Calculated properties

Calculations on Hf₇Sn₈RuF₄₈ [I4/mmm] with r2SCAN0 yield a volume of 21 Å³ per atom.
With r²SCAN, we obtain for Sc₂Mg₂Pd [I4/mmm] a volume of 21 Å³ per atom.
Calculations on Bi₇InTi₁₆O₄₄ [P1] with r2SCANh yield a volume of 12 Å³ per atom.
Calculations on Ga₂Se₃ (digallium triselenide) [P3̄m1] with r2SCAN+rVV10 yield a volume of 22 Å³ per atom. In experiments on Ga2Se3 (Cc), the volume is 24.56 Å³/atom (diffraction).
With r²SCAN, we obtain for Ba4Bi2O [I4/mmm] a volume of 38 Å³ per atom.
With r²SCAN, we obtain for Ta2Nb3C4P [R-3m] (no spin) a volume of 12 Å³ per atom.
With r2SCAN+rVV10, we obtain for BaIn₂Bi [Cmcm] a volume of 34 Å³ per atom.
Calculations on CoRu₅Al₆ [Cmmm] with r²SCAN yield a volume of 13 Å³ per atom.
With r²SCAN, we obtain for cobalt metasilicate orthopyroxene a volume of 11 Å³ per atom. Measurements on it find a volume of 10.62 Å³/atom (diffraction).
Calculations on RuZn₈Ge₇As₁₂P₄ [P1] with r²SCAN yield a volume of 22 Å³ per atom.
Calculations on MgHg [Pm-3m] with r2SCAN+rVV10 yield a volume of 20 Å³ per atom. In experiments on it, the volume is 20.35 Å³/atom (diffraction).
Calculations on PbSe₂ (lead diselenide) [I4/mcm] with r2SCAN+rVV10 yield a volume of 27 Å³ per atom.
Calculations on CaBe2Ge2-type LaIr₂Si₂ with r²SCAN yield a volume of 18 Å³ per atom. As measured, LaIr2Si2 (I4/mmm) has a volume of 17.18 Å³/atom (diffraction).
Calculations on Ba2Cu2HfS5 [C2/m] with r2SCANh yield a volume of 22 Å³ per atom.
With r²SCAN, we obtain for CeNiPb [F4̄3m] a volume of 23 Å³ per atom.
With r²SCAN, we obtain for Ba6Pd2Ag [P-31m] a volume of 47 Å³ per atom.